First-principles data

We ran PBEsol on GeSi2 (Imm2) (at 2 GPa) (remark: without LO-TO splitting) and found that its maximum zone-center phonon frequency (no LO-TO splitting) is 492 cm⁻¹. When Ir3Ru2PtSi3 (Amm2) is calculated with PET-OMat-S (machine-learned potential) (remark: without LO-TO splitting), the maximum zone-center phonon frequency (no LO-TO splitting) is 426 cm⁻¹. When delafossite InCuO$_{2}$ (+1.6% biaxial strain in the (11-20) plane) is calculated with PBEsol+D3 (remark: without LO-TO splitting), the maximum zone-center phonon frequency (no LO-TO splitting) is 627 cm⁻¹. Experiment gives unstrained InCuO2 (3-layer polytype, R-3m) a highest zone-centre phonon of 678 cm⁻¹ (powder, Raman). When TiHfF$_{8}$ (P2, no. 3) is calculated with SevenNet-l3i5+D3(BJ) (machine-learned potential) (remark: without LO-TO splitting), the maximum zone-center phonon frequency (no LO-TO splitting) is 756 cm⁻¹. When hexagonal Na$_{3}$P (P6$_{3}$/mmc, no. 194) is calculated with PET-OMat-S (machine-learned potential) (remark: without LO-TO splitting), the maximum zone-center phonon frequency (no LO-TO splitting) is 226 cm⁻¹. When HfSrP$_{2}$ (R$\bar{3}$m, no. 166) is calculated with SevenNet-l3i5 (machine-learned potential) (remark: without LO-TO splitting), the maximum zone-center phonon frequency (no LO-TO splitting) is 304 cm⁻¹. We ran PET-MAD-S 1.6 (machine-learned potential) on ZnHgSe$_{2}$ (R$\bar{3}$m, no. 166) (remark: without LO-TO splitting) and found that its maximum zone-center phonon frequency (no LO-TO splitting) is 163 cm⁻¹. When AlInPSb (Pmm2, no. 25) is calculated with PBE (remark: without LO-TO splitting), the maximum zone-center phonon frequency (no LO-TO splitting) is 350 cm⁻¹. When SnHgLu (F$\bar{4}$3m, no. 216) is calculated with SevenNet-0 (machine-learned potential) (remark: without LO-TO splitting), the maximum zone-center phonon frequency (no LO-TO splitting) is 121 cm⁻¹. When Zn$_{3}$MgS$_{2}$Se$_{2}$ (P3m1, no. 156) (-2.25% uniaxial strain along [0001]) is calculated with r2SCAN (remark: without LO-TO splitting), the maximum zone-center phonon frequency (no LO-TO splitting) is 391 cm⁻¹. When SnGeO$_{4}$ (Cmmm, no. 65) (-1.5% biaxial strain in the (010) plane) is calculated with rigid-ion Morse (force field) (remark: without LO-TO splitting), the maximum zone-center phonon frequency (no LO-TO splitting) is 951 cm⁻¹. When TaTiCN (P4/mmm, no. 123) is calculated with PBEsol (remark: without LO-TO splitting), the maximum zone-center phonon frequency (no LO-TO splitting) is 634 cm⁻¹. We ran SevenNet-0 (machine-learned potential) on GaAlN2 (R3m) (+6.75% shear strain between [11-20] and [1-100]) (remark: without LO-TO splitting) and found that its maximum zone-center phonon frequency (no LO-TO splitting) is 676 cm⁻¹. We ran PBEsol on rock salt KF (remark: without LO-TO splitting) and found that its maximum zone-center phonon frequency (no LO-TO splitting) is 180 cm⁻¹. When it is measured, the highest zone-centre phonon is 185.8 cm⁻¹. We ran PET-OMat-S+D3(BJ) (machine-learned potential) on BiCu$_{2}$SbS$_{4}$ (P2$_{1}$/m, no. 11) (remark: without LO-TO splitting) and found that its maximum zone-center phonon frequency (no LO-TO splitting) is 347 cm⁻¹. We ran PET-OMat-S (machine-learned potential) on CsCl-type LaAg (remark: without LO-TO splitting) and found that its maximum zone-center phonon frequency (no LO-TO splitting) is 95 cm⁻¹.